Computed values

| formula | symmetry | case | method | remark | result | lab value |
|---|---|---|---|---|---|---|
| ordered K$_{0.5}$Na$_{1.5}$Se | P$\bar{4}$m2 | - | DFT (LDA) | - | volume 27.3 Å³/atom | - |
| SSeW | - | Bi incorporated on the Se sublattice in a sheet, doped with 14.3% bismuth | DFT-r2SCAN | - | net spin moment of the cell 1 μB; largest spin moment on one atom 0.144 μB | - |
| As$_2$GaIn$_2$Sb | P3m1 | (11$\bar{2}$0) face, 6.6-Å-thick slab | DFT-PBE | - | electron affinity 4.39 eV | - |
| CFe$_6$Ga$_2$ | P4/mmm | - | AM05 | - | density of states within about 0.4 eV of the Fermi level 0.867 states/eV per atom; spin polarisation near the Fermi level -44.47 %; largest spin moment on one atom 1.960 μB | - |
| C$_2$TiV | R$\bar{3}$m | neutral C-site vacancy, cell size N$_{atoms}$ = 28 | DFT-r2SCAN | - | mean outward shift of the defect site's first shell of neighbours 0.105 Å; largest shift of a host atom 0.134 Å | - |
| GeSb$_2$Se$_2$Te$_2$ | - | neutral Te-site vacancy (3-fold site) in a sheet, 28 atoms per supercell, pure elements as reference | revTPSS | doubtful: it includes the strain energy of another functional's geometry | defect formation energy 1.32 eV | - |
| BaPb3 | R-3m | (0001) surface, 14.2 Å film | DFT-PBE | doubtful: it includes the strain energy of another functional's geometry | surface energy 0.34 J/m2 | - |
| HfMoSi$_6$Ta | P2 | - | DFT-PBEsol | - | density of states within about 0.4 eV of the Fermi level 0.278 states/eV per atom | - |
| CGeSi$_2$ | P3m1 | P incorporated on the C sublattice (site 3 of 4), 1-in-12 replacement | DFT-PBE | - | substitution energy -0.57 eV | - |
| Al3PSbAs | Cm | - | DFT-r2SCAN | - | density 3.549 g/cm³; mean distance to the nearest neighbour 2.443 Å; lattice constant a 17.76 Å; lattice constant b 4.083 Å; lattice constant c 8.185 Å; β of the conventional cell 103.4 ° | - |
| spinel cadmium indate | - | neutral Cd-site vacancy, cell size N$_{atoms}$ = 28 | PBE+D3(BJ) | - | calculated widest gap near the Fermi level 0.697 eV; calculated gap between filled and empty levels 0.094 eV | - |
| ordered Sn$_{0.5}$Ge$_{0.5}$O$_2$ | I4$_1$/a | In incorporated on the Ge sublattice, doped with 25% indium | DFT-PBE | - | mean distance from the doped site to its 4 nearest neighbours 2.125 Å; change in volume per atom 3.199 % | - |
| Ba$_3$CaO$_{12}$Zr$_4$ | P$\bar{4}$2m | - | DFT-r2SCAN | doubtful | hole mass (harmonic mean over directions) 3.222 m_e | - |
| AlB$_3$N$_4$ | P$\bar{6}$m2 | - | DFT (LDA) | - | energy of formation -0.83 eV/atom | - |
| 2H-niobium disulphide | - | - | rev-vdW-DF2 | - | lattice constant a 3.325 Å; lattice constant c 11.81 Å | a = 3.31 Å (2H) |
| B$_4$CoFe$_3$Y$_2$ | C222 | - | MACE-MPA-0 (machine-learned potential) | - | energy of formation -0.48 eV/atom | - |
| LiAuF6 | R-3 | (10-10) surface, 5.8 Å film | DFT-PBEsol | - | mean distance to the nearest neighbour 1.842 Å; distance between the film's outermost nuclei 6.889 Å; shortest distance between two atoms 1.493 Å | - |
| ordered TaAs$_{0.5}$P$_{0.5}$ | Imm2 | Hf incorporated on the Ta sublattice (next to 2 As and 4 P), 1-in-18 replacement | DFT (LDA) | - | density of states within about 0.4 eV of the Fermi level 0.236 states/eV per atom | - |
| LuMg$_2$Y$_3$ | C2 | - | r2SCAN+rVV10 | - | density of states within about 0.4 eV of the Fermi level 1.198 states/eV per atom | - |
| Hf$_2$S$_3$Se$_5$Sn$_2$ | Cm | - | PBE+D3(BJ) | - | mean electron mass 0.55 m_e | - |
| zinc silicon nitride | R$\bar{3}$m | - | DFT-r2SCAN | - | lattice constant a 2.821 Å; lattice constant c 14.91 Å | - |
| CsI$_2$Tl | P$\bar{3}$m1 | (10$\bar{1}$0) face, 13.5-Å-thick slab | HSE06@PBE | - | calculated band gap 3.61 eV | - |
| Ga$_2$Ni$_6$P | P$\bar{6}$2m | - | PET-OMat-S (machine-learned potential) | - | energy of formation -0.41 eV/atom | - |
| Mo$_3$S$_5$Se | Cm | - | GFN1-xTB (tight binding) | doubtful: it relaxed to a cell whose proportions differ from the given one's by over 8% | hole mass (harmonic mean over directions) 1.074 m_e; shear modulus (Hill average) 26.64 GPa; Young's modulus (Hill average) 68.27 GPa; highest zone-centre vibration of the computed cell 390.9 cm⁻¹; energy of mixing from MoSe2 and MoS2 in the R3m structure -13.22 meV/atom | - |
| S$_4$VZr | - | atomically thin sheet | PW91 | - | work function 6.02 eV | - |
| cadmium tin arsenide | R$\bar{3}$m | (11$\bar{2}$0) face, 7.9-Å-thick slab | WC | doubtful: it includes the strain energy of another functional's geometry | surface energy 0.58 J/m2 | - |
| diamond cubic silicon | - | (111) face, H-passivated thin film, t = 12.6 Å | DFT-HSE06 | - | electron affinity 3.51 eV | - |
| ordered AlAs$_{0.75}$Sb$_{0.25}$ | Cm | neutral Al-site vacancy (site 4 of 4), +1.2% biaxial strain in the (10$\bar{1}$0) plane of the ordered structure, 32-atom supercell, referenced to the pure elements | r2SCAN+rVV10 | doubtful: it includes the strain energy of another functional's geometry | defect formation energy 3.73 eV | - |
| zinc blende mercuric selenide | F$\bar{4}$3m | - | DFT-PBE | doubtful | longitudinal speed of sound in a polycrystal 2.778 km/s; transverse speed of sound in a polycrystal 1.254 km/s; elastic Debye temperature 134.5 K | Debye temperature 152 K (zinc blende, from elastic constants) |
| beta-zirconium nitride chloride | - | atomically thin sheet, 1-layer slab | DFT-HSE06 | - | calculated band gap 2.94 eV | bulk ZrNCl (R-3m): band gap 2.5 eV |
| lead(II) sulfide | P6$_3$mc | - | r2SCAN+rVV10 | - | calculated widest gap near the Fermi level 0.521 eV; calculated gap between filled and empty levels 0.521 eV | PbS (Fm-3m): band gap 0.4 eV (298 K) |
| W3Mo2N5 | Cm | - | DFT-r2SCAN | - | density of states within about 0.4 eV of the Fermi level 0.512 states/eV per atom | - |